DFT results

ordered Hf<sub>0.5</sub>Ti<sub>0.5</sub>O<sub>2</sub> (space group I4<sub>1</sub>md, No. 109) by RPA@r2SCAN → formation energy from the elements -3.44 eV atom⁻¹ [measured: HfTiO4 (orthorhombic alpha-PbO2 type, disordered, Pbcn): formation enthalpy = -2034 kJ/mol (powder, 298 K, oxide-melt solution calorimetry with tabulated oxide enthalpies)]
Sr2HgPBi (space group P21/m) by r2SCAN → lattice parameter along the a axis 7.965 Å, b-axis length 4.592 Å, c lattice constant 9.414 Å
PtSe<sub>4</sub>Ti (space group C2/m, No. 12), sheet, 1 layer by SOGGA → conduction band minimum below the vacuum level 4.68 eV
Rb2Pt4Se3S3 (space group P1) by r2SCAN (remark: doubtful) → hole effective mass m<sub>h</sub>* harmonically averaged over directions 1.347 m0
LaO<sub>6</sub>OsRa<sub>2</sub> (space group Fm-3m, No. 225) by r2SCAN (remark: not the ground state) → net magnetic moment μ 0.30 μB per atom
MoTa<sub>6</sub> (space group I4/mmm, No. 139), (101)-oriented surface, 9.6 Å film by r2SCAN+SOC → work function 3.72 eV
CNbV<sub>2</sub> (space group Cmcm, No. 63) by r2SCAN → density of states within about 0.4 eV of the Fermi energy 0.481 states/eV per atom
stannite-type Cu<sub>2</sub>SiTe<sub>4</sub>Zn, Zn-site Ni, 1 in 4 by HSE06 (remark: doubtful: the moment doesn't fit the electron count, so bands are partly filled on this k-mesh) → calculated widest DOS gap near the Fermi level E<sub>F</sub> 0.654 eV, calculated occupied-unoccupied gap 0.000 eV, total magnetization of the cell 1.5 μ_B, largest on-site spin moment 1.012 μ_B [measured: undoped Cu2SiTe4Zn (stannite, I-42m): band gap = 1.47 eV (300 K, direct)]
Cl<sub>2</sub>KTl (space group Fm-3m, No. 225) by PET-OMat-S (machine-learned potential) → formation energy from the elements -1.58 eV atom⁻¹
ordered MoGe<sub>0.5</sub>Si<sub>1.5</sub> (space group P4mm, No. 99) by HSE06 → calculated band gap 0.00 eV
PtSeTe (space group P2<sub>1</sub>/m, No. 11), (010)-oriented surface, 9.8 Å film by mBEEF (remark: doubtful: it includes the strain energy of another functional's geometry) → surface energy per unit area 0.81 J/m^2
AlGa<sub>2</sub>Y<sub>6</sub> (space group P-62m, No. 189), neutral Y vacancy (11-fold site), 27-atom cell by PBEsol → density of states within about 0.4 eV of the Fermi energy 1.179 states/eV per atom
Si (space group Ia-3, No. 206), substitutional vanadium dopant, 1 in 64 by r2SCAN → energy of substitution 1.34 eV
C<sub>4</sub>Mo<sub>2</sub>TaW (space group P3m1, No. 156) by r2SCAN → density of states within about 0.2 eV of the Fermi energy 0.325 states/eV per atom
C<sub>3</sub>MoTi<sub>3</sub> (space group Cmcm, No. 63) by PBEsol → K<sub>0</sub> 249 GPa
BaF<sub>6</sub>Mo (space group R-3m, No. 166), (11-20)-oriented surface, 3.7 Å film by PBEsol+SOC → net magnetic moment μ 0.25 μB per atom
Cl<sub>6</sub>K<sub>2</sub>NaU (space group Fm-3m, No. 225) by PBEsol → net magnetic moment μ 0.30 μB per atom
Pb<sub>3</sub>S<sub>2</sub>Se (space group Cm, No. 8) by r2SCAN → lattice parameter along the a axis 17.04 Å, b-axis length 4.165 Å, c lattice constant 10.54 Å
CuYZn (space group P31m, No. 157), Zn-site Al, 1 in 9 by HSE06 → density of states within about 0.4 eV of the Fermi energy 0.567 states/eV per atom
AgAuZr<sub>2</sub> (space group P4/mmm, No. 123), (110)-oriented surface, 8.6 Å film by r2SCAN+SOC → work function 3.69 eV
BaIrGa2 (space group R-3m), (11-20) surface, 12.8 Å film by HISS → work function 3.20 eV
BaGeSe<sub>4</sub>Sr (space group P2<sub>1</sub>/m, No. 11), Ge-site Bi, 1 in 4 by LDA (remark: doubtful: the moment doesn't fit the electron count, so bands are partly filled on this k-mesh) → total magnetization of the cell 0.677 μ_B, largest on-site spin moment 0.076 μ_B
Cd<sub>3</sub>CsLiO<sub>4</sub> (space group Cm, No. 8) by PBEsol → isotropic aggregate V<sub>S</sub> 2.047 km s⁻¹, Debye temperature from elastic wave velocities 273.1 K
CuNi<sub>5</sub> (space group P4/mmm, No. 123), (101)-oriented surface, 4.8 Å film by PBEsol → ⟨d<sub>NN</sub>⟩ 2.348 Å, film thickness (nucleus to nucleus) 4.121 Å, minimum nearest-neighbour distance 2.256 Å
AlGa<sub>2</sub>Li<sub>3</sub>O<sub>6</sub> (space group C2/m, No. 12), neutral Al-on-Ga antisite defect, 36-atom cell, from the pure elements by LDA (remark: doubtful: it includes the strain energy of another functional's geometry) → formation energy E<sub>f</sub> -3.13 eV
Ti5Cu2Ni (space group I4/mmm) by EAM (force field) → K<sub>0</sub> 111 GPa
BaCd<sub>2</sub>Ge<sub>2</sub>Li<sub>2</sub> (space group C2/m, No. 12) by PBEsol → lattice parameter along the a axis 7.885 Å, b-axis length 4.543 Å, c lattice constant 9.000 Å, density ρ 5.611 g/cm3, ⟨d<sub>NN</sub>⟩ 2.803 Å, average nearest-neighbor distance around Ge (CN = 10) 3.014 Å
AlFe<sub>2</sub> (space group I4<sub>1</sub>/amd, No. 141), (001)-oriented surface, 11.2 Å film by MEAM (force field) → surface energy per unit area 1.82 J/m^2
AlTa (space group I4<sub>1</sub>/amd, No. 141), (001)-oriented surface, 10.7 Å film by optB88-vdW → work function 4.33 eV
Zr3NbSe8 (space group R-3m), sheet, 2 layers by r2SCAN+D3(BJ) → ⟨d<sub>NN</sub>⟩ 2.644 Å, height difference Δz between the highest and lowest atoms 9.579 Å, mean spacing of neighbouring layers 6.357 Å
HfMgO<sub>7</sub>Ti<sub>2</sub> (space group C2, No. 5), O-site F (site 1 of 4), 1 in 21 by r2SCAN → total magnetization of the cell 1 μ_B, largest on-site spin moment 0.477 μ_B
Mg<sub>2</sub>O<sub>4</sub>Ti (space group Pbam, No. 55), neutral Ti vacancy, 28-atom cell by PBEsol → total magnetization of the cell 3.938 μ_B, largest on-site spin moment 0.536 μ_B